DFT results

| formula | symmetry | case | functional | remark | result | observed |
|---|---|---|---|---|---|---|
| Rh3 Ti2 Y1 | P4/mmm | on the lattice of YHf2Rh3 | r2SCAN meta-GGA | - | wavenumber of the lowest-lying optical phonon at the Brillouin zone centre (negative if imaginary) 50.77 cm⁻¹ | - |
| Mn2 Mo1 Pt1 | P4/mmm | on the lattice of CrMn2Pt | PET-OMat-S (machine-learned potential) | without LO-TO splitting | top zone-centre optical mode 229 cm⁻¹ | - |
| AlGaSe5 | I-4 | - | HSE06 hybrid DFT | doubtful | mh* (harmonic average over directions) 0.644 m_0 | - |
| Au1 Na3 S2 | R3̄c | - | HSE06 hybrid DFT | - | theoretical smallest direct gap 3.966 eV | - |
| Cd2 Pb1 Te3 | Imm2 | - | DFT (PBEsol) | - | wavenumber of the lowest-lying optical phonon at the Brillouin zone centre (negative if imaginary) 18.41 cm⁻¹; relative permittivity εr (electronic contribution, averaged over directions) 8.948; n∞ (orientational average) 2.991 | - |
| Ni1 Sn1 Zr4 | I422 | on the lattice of Zr4NiGe | r2SCAN meta-GGA | - | average nearest-neighbor distance 2.782 angstrom; Sn-site bond length averaged over the 10 nearest neighbours 2.799 angstrom | - |
| Mg1 Pd2 Sc1 Y1 | I4̄m2 | - | SevenNet-0 (machine-learned potential) | - | ΔEf -0.7 eV per atom | - |
| chalcopyrite ZnSiP₂ | I4̄2d | - | HSEsol | - | theoretical band gap Eg 1.9 eV | band gap 2.1 eV (chalcopyrite, earlier experiments on single crystals) |
| ordered In₀.₂Al₀.₈Sb | I4̄ | - | DFT (PBEsol) | - | bulk modulus B0 51 GPa | - |
| Al1 N3 Sc2 | Immm | -1.5% uniaxial strain along [001] | M05-2X | - | theoretical band gap Eg 4.5 eV | - |
| ordered Ga₀.₄Al₀.₆P₀.₈As₀.₂ | Imm2 | - | DFT-LDA | - | volume per atom 20 Å³/atom | - |
| Hf2IrCu | Fm-3m | - | HSE06 hybrid DFT | without LO-TO splitting | top zone-centre optical mode 146 cm⁻¹ | - |
| Cd2 Mg1 Te3 | P3̄m1 | - | PET-OMat-S (machine-learned potential) | - | volume per atom 28 Å³/atom | - |
| monoclinic NiP2 | C2/c | - | r2SCAN meta-GGA | - | bulk modulus B0 121 GPa | - |
| In2BiSb | P-4m2 | - | HISS | - | theoretical band gap Eg 0.0 eV | - |
| LaPdGe2Si | I4mm | - | DFT-LDA | - | volume per atom 19 Å³/atom | - |